Sn_Zr in zirconium nitride (Zr2N) [P42/mnm] (site fraction 1/16) was studied in PBE, where its density of states N(E) averaged over approximately E_F ± 0.4 eV equals 0.524 states/eV per atom. Within PBEsol, yttrium scandium nitride (Y2Sc3N5) [Immm] is found to have a calculated energy band gap of 0.00 eV. Hf_Nb^0 in HfNbCN [R3m] (28-site supercell) was studied in r2SCAN, where its avg. 1NN radial relaxation around the defect (+ outward, − inward) equals -0.002 Å and its maximum host-atom displacement equals 0.061 Å. intermetallic NbV [Pm-3m] was studied in PET-OMat-S (machine-learned potential), where its cell volume per atom equals 16.0 Å3/atom. V_Se^0 (site 3 of 6) in a sheet of Bi3SbSe6 (20-site supercell) was studied in PBEsol, where its VBM depth below vacuum equals 4.96 eV. Within revTPSS, the α-SrSi2(001) surface (4.9 Å thick film) is found to have a WF of 3.26 eV. Within MACE-MPA-0 (machine-learned potential), Ta5VN6 [P-6] is found to have a cell volume per atom of 10.9 Å3/atom. Experiment gives GaS (P63/mmc) an ionisation energy of 6.5 eV (ultraviolet photoemission in ultrahigh vacuum). A 2D slab of hexagonal GaS (4-layer slab) was studied in PBEsol+D3, where its VBM depth below vacuum equals 5.68 eV. Ga3Al2AsSb4 [Cm] was studied in LDA, where its calculated smallest valence-to-conduction band gap at the same k-point equals 0.372 eV. A film, in (0001) orientation, of lutetium oxide (Lu2O3) (thickness ≈ 12 Å) was studied in WC, where its CBM depth below vacuum equals 2.83 eV. Within r2SCAN, a neutral Li vacancy (site 2 of 2) in Na3Li3CdBr8 [C2/m] (30-atom cell) is found to have a total spin moment m_s of the cell of 0.986 Bohr magnetons and a maximum local spin moment of 0.092 Bohr magnetons. TaWS2Te2 [Cm] was studied in r²SCAN+rVV10 (remark: doubtful: it includes the strain energy of another functional's geometry), where its formation energy equals -0.62 eV atom⁻¹. In the lab, NiSe (P63/mmc) shows a = 3.661, c = 5.356 Å (NiAs type (β), 293 K, Ni-rich phase boundary, cooled from 550 °C, X-ray powder diffraction). hexagonal NiSe was studied in r2SCAN, where its cell parameter a equals 3.652 Å and its c-axis lattice parameter equals 5.262 Å. Within r2SCAN, Ga_Hf (site 1 of 2) in HfSeS [P3m1] (site fraction 1/8) (remark: doubtful) is found to have a total spin moment m_s of the cell of 0.394 Bohr magnetons and a maximum local spin moment of 0.044 Bohr magnetons. Within MACE-MPA-0 (machine-learned potential), the fluorite-type Al2Cu(110) surface [Fm-3m] (10.1 Å thick film) is found to have a specific surface energy of 1.14 J/m^2. As measured, GeTe (R3m) has an electron affinity of 4.2 eV (2e+20 carriers per cm³, from Al-Al2O3-GeTe junction, tunnelling). Within HSEsol, the alpha-GeTe(11-20) surface (6.3 Å thick film) is found to have a CBM depth below vacuum of 4.36 eV.